{"compound": "SrB2C2", "space_group": "I4/mcm", "method": "GGA-PBEsol", "remark": "without LO-TO splitting", "ω_max(Γ) [cm^-1]": 1258}
{"compound": "rock-salt InAs", "space_group": "Fm-3m", "system": "+2% biaxial strain in the (001) plane, other dimensions held", "method": "HISS", "remark": "without LO-TO splitting", "ω_max(Γ) [cm^-1]": 115, "experiment": "unstrained InAs (F-43m): highest zone-centre phonon = 217 cm⁻¹ (at room temperature, by Raman scattering)"}
{"compound": "CuAuGaBO4", "space_group": "I-4", "method": "HSE", "remark": "without LO-TO splitting", "ω_max(Γ) [cm^-1]": 875}
{"compound": "MoCr7", "space_group": "I4/mmm", "system": "-1% isotropic strain within the (001) plane", "method": "r²SCAN", "remark": "without LO-TO splitting", "ω_max(Γ) [cm^-1]": 333}
{"compound": "Ti6Zn2C", "space_group": "P4/mmm", "method": "HSE", "remark": "without LO-TO splitting", "ω_max(Γ) [cm^-1]": 729}
{"compound": "Li2SiF6", "space_group": "P-31m", "method": "GGA-PBEsol", "remark": "without LO-TO splitting", "ω_max(Γ) [cm^-1]": 693}
{"compound": "Li2InAlS2Se2", "space_group": "C2", "method": "GGA-PBEsol", "remark": "without LO-TO splitting", "ω_max(Γ) [cm^-1]": 424}
{"compound": "AlNbMo4", "space_group": "P-3m1", "method": "PET-OMat-S (machine-learned potential)", "remark": "without LO-TO splitting", "ω_max(Γ) [cm^-1]": 359}
{"compound": "PdNiSi4", "space_group": "R-3m", "method": "GGA-PBEsol", "remark": "without LO-TO splitting", "ω_max(Γ) [cm^-1]": 356}
{"compound": "KMgCuS2", "space_group": "P2/c", "system": "under 1.5 GPa pressure", "method": "HSE", "remark": "without LO-TO splitting", "ω_max(Γ) [cm^-1]": 417}
{"compound": "A15 V3Ir", "space_group": "Pm-3n", "system": "+3.6% biaxial strain in the (111) plane", "method": "r²SCAN", "remark": "without LO-TO splitting", "ω_max(Γ) [cm^-1]": 318}
{"compound": "Sn3PtS6Se2", "space_group": "P3m1", "method": "PET-OMat-S+D3(BJ) (machine-learned potential)", "remark": "without LO-TO splitting", "ω_max(Γ) [cm^-1]": 349}